{"formula": "HfZrTiSe6", "sg": "P312", "case": "sheet, 1 layer", "xc": "vdW-DF-cx", "electron affinity [eV]": 5.29}
{"formula": "cinnabar-type CdTe", "sg": "P3221", "case": "(10-10) surface, 5.3 Å film", "xc": "DFT (PBEsol)", "electron affinity [eV]": 4.06, "lab value": "CdTe (zinc blende, F-43m): electron affinity = 4.3 eV"}
{"formula": "BiSbTe3", "sg": "R3m", "case": "sheet, 1 layer", "xc": "PBEsol+D3(BJ)", "electron affinity [eV]": 4.39}
{"formula": "MgCdHg₂Br₈", "case": "isolated sheet", "xc": "PBEsol+D3(BJ)", "electron affinity [eV]": 4.38}
{"formula": "AlBN₂ (11-20)", "sg": "R3m", "case": "t_film = 7.1 Å", "xc": "DFT (PBEsol)", "electron affinity [eV]": 2.88}
{"formula": "Li₃Cl₂I (100)", "sg": "I4/mmm", "case": "t_film = 9.7 Å", "xc": "hybrid DFT (HSE06)", "remark": "doubtful: the cell's symmetry or starting geometry may have kept it from a lower structure", "electron affinity [eV]": 1.77}
{"formula": "rhombohedral bismuth triselenide", "case": "isolated sheet, thickness 1 layer", "xc": "DFT (LDA)", "electron affinity [eV]": 5.15}
{"formula": "tetradymite-type Bi₂Se₂Te", "case": "isolated sheet, thickness 1 layer", "xc": "r²SCAN+D3(BJ)", "electron affinity [eV]": 4.68}
{"formula": "zirconium orthosilicate (ZrSiO₄)", "sg": "F-43m", "case": "(110) surface, t_film = 8.8 Å", "xc": "HSE06@PBE", "electron affinity [eV]": 4.30}
{"formula": "GaNO₄ (100)", "sg": "I-4", "case": "t_film = 9.1 Å", "xc": "DFT (r2SCAN)", "electron affinity [eV]": 4.58}
{"formula": "Cs2HfS3", "sg": "P21/m", "case": "(010) surface, 7.7 Å film", "xc": "HSE06@PBE", "electron affinity [eV]": 1.36}
{"formula": "hafnium diselenide (HfSe₂)", "sg": "P2₁/c", "case": "(001) surface, t_film = 13.2 Å", "xc": "HSE06@PBE", "electron affinity [eV]": 3.98}
{"formula": "SnGeSeTe", "sg": "R3m", "case": "(11-20) surface, 6.3 Å film", "xc": "DFT (r2SCAN)", "electron affinity [eV]": 4.19}
{"formula": "Ga₂AlP₃ (010)", "sg": "Imm2", "case": "t_film = 5.8 Å", "xc": "DFT (PBE)", "electron affinity [eV]": 5.11}
{"formula": "ordered HgS₀.₅Se₀.₅ (11-20)", "sg": "P3m1", "case": "t_film = 8.5 Å", "xc": "revTPSS", "electron affinity [eV]": 4.58}
{"formula": "Ga₃P₂As (100)", "sg": "I-4m2", "case": "t_film = 3.9 Å", "xc": "HSE06@PBE", "electron affinity [eV]": 3.18}
{"formula": "GaAlNP (11-20)", "sg": "P3m1", "case": "t_film = 10.6 Å", "xc": "rSCAN", "electron affinity [eV]": 4.65}
{"formula": "boron nitride (BN)", "sg": "P-6m2", "case": "isolated sheet, thickness of 3 layers", "xc": "DFT (PBEsol)", "electron affinity [eV]": 1.55, "lab value": "BN (cubic, F-43m): electron affinity = -0.3 eV"}
{"formula": "LiGaS2", "sg": "Pna21", "case": "(100) surface, 16.4 Å film", "xc": "DFT (PBEsol)", "electron affinity [eV]": 3.62}
{"formula": "diamond-cubic Ge", "sg": "Fd-3m", "case": "(001) surface, 5.7 Å film, hydrogen-capped", "xc": "optB88-vdW", "electron affinity [eV]": 3.42}
{"formula": "SnSi₂CGe₂ (100)", "sg": "Imm2", "case": "t_film = 3.8 Å", "xc": "DFT (PBE)", "electron affinity [eV]": 4.07}
{"formula": "wurtzite zinc(II) selenide (11-20)", "case": "t_film = 4.0 Å", "xc": "DFT (PBEsol)", "electron affinity [eV]": 3.26, "lab value": "ZnSe (F-43m): electron affinity = 4.09 eV (approximate value)"}
{"formula": "GeSc2SeTe3", "sg": "Imm2", "case": "(100) surface, 14.5 Å film", "xc": "DFT (r2SCAN)", "electron affinity [eV]": 4.20}
{"formula": "zinc-blende InP", "sg": "F-43m", "case": "(110) surface, 10.4 Å film", "xc": "DFT (PBEsol)", "electron affinity [eV]": 4.21, "lab value": "electron affinity = 4.4 eV ((110) face, derived from the photoelectric threshold)"}